Calculated properties

HfGeO4 (I4_1/a, no. 88) / AM05 / elastic constant C33 336 GPa / elastic constant C44 78.2 GPa / elastic constant C66 101 GPa
In4Se3 (Pnnm) / BEEF-vdW / lattice constant a 12.725 Å / lattice constant b 16.068 Å / lattice constant c 4.191 Å; vs measured: a = 15.29, b = 12.307, c = 4.081 Å (orthorhombic layered, powder XRD, on the paper's own axes)